DFT results

We ran r²SCAN+rVV10 on a neutral Co-on-Pt antisite in FeCo2Pt (P4/mmm, No. 123) (vs. pure elements, 32 atoms/cell) and found that its energy of formation is 0.8 eV. We ran PET-OMat-S (machine-learned potential) on a neutral Nb vacancy in Nb2RhCo (P4/mmm, No. 123) (vs. pure elements, 32 atoms/cell) and found that its energy of formation is 1.7 eV. We ran PBEsol on the (001) surface of YPdGe2 (Cmcm, No. 63) (t_film = 8.5 Å) and found that its vacuum work function is 4.1 eV. When a Mn-on-Cu substitution in RhCuSe4 (P2/m, No. 10) (substitution level 1/4) is calculated with PBEsol, the electronic DOS in a window of about ±0.4 eV centered on the Fermi energy is 0.344 states/eV per atom, the spin polarization near the Fermi level is -3.76 %, the net spin magnetic moment per cell is 2.811 μB and the maximum local spin moment is 2.890 μB. When the (110) surface of Ni5As (C2/m, No. 12) (t_film = 12.2 Å) is calculated with v2-sregTM, the calculated band gap is 0.0 eV. When Si3C2Sn (P3m1, No. 156) is calculated with optPBE-vdW, the electronic DOS in a window of about ±0.4 eV centered on the Fermi energy is 0.125 states/eV per atom. We ran optB88-vdW on Mg2Hf2SbAs (Cmcm, No. 63) (remark: doubtful: it includes the strain energy of another functional's geometry) and found that its E_f is -0.5 eV per atom. When the (100) surface of Zr2TiGeO8 (Imm2) (9.9 Å film) is calculated with HISS, the IP is 8.5 eV. We ran HSE06 on the (11-20) surface of Nb4CuGaC2 (P-6m2) (4.7 Å film) and found that its vacuum work function is 3.8 eV. When a Rh-on-Cu substitution in beta-CuCNS (P63mc, No. 186) (12.5% Rh doping) is calculated with HSE06 (remark: doubtful: a missing or small moment may come from starting with too little spin, or none), the calculated width of the largest electronic gap close to E_F is 2.021 eV and the calculated gap between the highest occupied and lowest unoccupied levels is 0.000 eV. In experiments on undoped CuCNS (P63mc), the band gap is 3.6 eV. When the (11-20) surface of SrLa2P (R3m, No. 160) (t_film = 6.1 Å) is calculated with r2SCAN, the electronic DOS in a window of about ±0.2 eV centered on the Fermi energy is 1.332 states/eV per atom. We ran PBEsol on TiWP2 (P-3m1, No. 164) and found that its electronic DOS in a window of about ±0.4 eV centered on the Fermi energy is 0.440 states/eV per atom. When the (100) surface of BaTiRhP2 (I-4m2, No. 119) (t_film = 7.9 Å) is calculated with r2SCAN, the vacuum work function is 3.6 eV. We ran HSE06 on a Zn-on-Cd substitution (next to 1 Se and 3 Te) in Cd2SeTe (P3m1, No. 156) (substitution level 1/16) (remark: doubtful: it includes the strain energy of another functional's geometry) and found that its energy of substitution is -0.2 eV. We ran PBE0@PBE on a sheet of WMoS3Se (Pm) (2 layers) and found that its calculated band gap is 2.4 eV. When a neutral Ag vacancy (10-fold site) in Ag5F3Br2 (C2/m) (30-atom cell, from the pure elements) is calculated with LDA (remark: doubtful: it includes the strain energy of another functional's geometry), the energy of formation is 0.3 eV. When the (110) surface of MnRh2Ga (Fm-3m, No. 225) (t_film = 10.6 Å) is calculated with r2SCAN, the specific surface energy is 2.0 J/m2. When a neutral S vacancy in HgZn2SSe2 (Cm, No. 8) (vs. pure elements, 36 atoms/cell) is calculated with r2SCAN, the energy of formation is 2.3 eV. When MgPt4Ni4 (I4/mmm, No. 139) is calculated with PBEsol, the atomic volume is 13 Å³ per atom. We ran r2SCAN on a neutral N vacancy (next to 3 Nb and 3 Ta) in Ta2NbN3 (P63/mmc, No. 194) (48-atom supercell) and found that its electronic DOS in a window of about ±0.4 eV centered on the Fermi energy is 0.294 states/eV per atom. When Sr3BeN2O (P4/mmm, No. 123) is calculated with MACE-MPA-0 (machine-learned potential) (remark: without LO-TO splitting), the top zone-centre optical mode is 1218 cm-1. We ran HSE06 on MgTl2SiTe3Se (Cm, No. 8) and found that its Debye temperature (elastic) is 139.7 K. When GaAl4PAs4 (Imm2, No. 44) is calculated with PBEsol (remark: doubtful), the CBM effective mass is 0.32 m₀. We ran optB86b-vdW on the (010) surface of Mg2SSe (Pmmn) (10.6 Å film) (remark: doubtful: it includes the strain energy of another functional's geometry) and found that its specific surface energy is 0.6 J/m2. When the neutral O self-interstitial in sodium aurate (P21/m, No. 11) (32-atom supercell) is calculated with PBEsol, the maximum atomic displacement in the host lattice is 0.492 Å. When a neutral Cu vacancy (site 2 of 3) in YZr2Cu9 (R-3m, No. 166) (36-atom supercell) is calculated with r2SCAN, the average outward relaxation of the first-neighbor shell around the defect is -0.031 Å and the maximum atomic displacement in the host lattice is 0.204 Å. We ran SG4 on P substituting for B in LaIr4B4 (P42/n) (1 in 16) and found that its electronic DOS in a window of about ±0.4 eV centered on the Fermi energy is 0.340 states/eV per atom. When a (11-20)-oriented film of PdAuCuSn2 (approximately 9 Å thick, indexed in the unit cell of the ordered structure) is calculated with BEEF-vdW, the vacuum work function is 4.6 eV. When the (11-20) surface of LaYZn2In2 (P-3m1, No. 164) (t_film = 4.6 Å) is calculated with HSE06, the electronic DOS in a window of about ±0.2 eV centered on the Fermi energy is 0.530 states/eV per atom. We ran r²SCAN+D3(BJ)-ATM on a neutral interstitial Li atom in Ge11Si (P31m, No. 157) (72-atom simulation cell, Ge-rich chemical potentials) and found that its energy of formation is 0.1 eV. When a neutral Ge vacancy (site 7 of 9) in Ge9Si2C (P3m1, No. 156) (48-atom supercell) is calculated with GFN1-xTB (tight binding), the electronic DOS in a window of about ±0.4 eV centered on the Fermi energy is 0.280 states/eV per atom. When the (10-10) surface of D019 Ni3Sn (t_film = 9.1 Å) is calculated with HSE06 (remark: doubtful: it includes the strain energy of another functional's geometry), the specific surface energy is 1.5 J/m2.